Q: What does WC give for BiAu2 (P63/mmc, no. 194)?
A: The D(E) averaged from about 0.2 eV below to about 0.2 eV above E_F is 0.369 states/eV per atom.

Q: What does SevenNet-l3i5 (machine-learned potential) give for BiAsO4 (Cmmm) (remark: without LO-TO splitting)?
A: The maximum zone-center phonon frequency (no LO-TO splitting) is 649 cm⁻¹.

Q: What does GGA-PBEsol give for wurtzite InSb (P63mc)?
A: The VRH shear modulus G is 20.06 GPa, the VRH Young's modulus is 52.05 GPa, the relative energy vs. the sphalerite-type polymorph is 9.72 meV per atom, the isotropic Poisson ratio (VRH) is 0.297, the theoretical Vickers hardness (H_v, empirical model) is 3.029 GPa and the longitudinal wave velocity of the polycrystalline aggregate is 3.503 km s⁻¹.
In experiments on InSb (F-43m), the Poisson's ratio is 0.298 (isotropic average of measured elastic constants) and the longitudinal speed of sound is 3.4 km/s. In experiments on InSb (sphalerite, F-43m), the Vickers hardness is 2.2 GPa (50 g load). In experiments on InSb (zincblende, F-43m), the shear modulus is 24.2 GPa (isotropic polycrystal average) and the Young's modulus is 61.9 GPa (isotropic polycrystal average).

Q: What does GGA-PBEsol give for CuAlCl4 (cuprous tetrachloroaluminate) (P-42c, no. 112) (+4.5% shear strain between [001] and [110])?
A: The electron effective mass is 0.40 m₀.

Task: estimate the MACE-MPA-0 (machine-learned potential) result for breathing pyrochlore Cr4GaCuS8 (+2% uniaxial strain along [111]).
Answer: volume 18.0 Å³/atom

Task: estimate the revPBE result for ilmenite-type MnSnO3 (at 5 GPa).
Answer: volume 12.3 Å³/atom
Experiment gives MnSnO3 (R-3) at ambient pressure a volume of 12.02 Å³/atom (diffraction).

Task: estimate the GGA-PBEsol result for ordered CdSe0.5S0.5 (P63mc, no. 186).
Answer: softest optical mode frequency at q = 0 (negative if unstable) 27.66 cm⁻¹

Task: estimate the SevenNet-0 (machine-learned potential) result for PtFe3SeTe3 (P3m1, no. 156).
Answer: volume 18.8 Å³/atom

Task: estimate the GGA-PBEsol result for ordered In0.25Al0.75P0.5As0.5 (R3m, no. 160) (-0.75% biaxial strain in the (0001) plane).
Answer: directional harmonic mean hole mass ⟨1/m_h*⟩⁻¹ 0.267 m₀, strain energy 1.316 meV per atom and direction-averaged in-plane stress σ_ip (positive for tension) -1.218 GPa

Task: estimate the GGA-PBE result for SnHfS4 (Pmma, no. 51).
Answer: E − E(I-4m2 ordering) 1.713 meV per atom

Q: What does GGA-PBEsol give for Zn4PtFeMn2 (Pmmm, no. 47) (+1% uniaxial strain along [100])?
A: The calculated band-gap energy is 0.00 eV.

Task: estimate the r2SCAN meta-GGA result for Cd3MnS4 (Pmm2).
Answer: electron effective mass 0.21 m₀

Task: estimate the r2SCAN meta-GGA result for In6As5N (P31m) (-2.4% biaxial strain in the (0001) plane).
Answer: strain energy 14.17 meV per atom and direction-averaged in-plane stress σ_ip (positive for tension) -3.646 GPa

Task: estimate the PET-MAD-S 1.6 (machine-learned potential) result for rock-salt zirconium(III) nitride (Fm-3m, no. 225) (+1.5% biaxial strain in the (001) plane, other dimensions held).
Answer: softest optical mode frequency at q = 0 (negative if unstable) 435.9 cm⁻¹

Task: estimate the GW (G0W0@PBEsol) result for beta-disodium disulfide (-3% biaxial strain in the (11-20) plane).
Answer: calculated direct gap E_g,dir 2.858 eV

Task: estimate the GGA-PBEsol result for B8N7P (Pm, no. 6).
Answer: volume 6.5 Å³/atom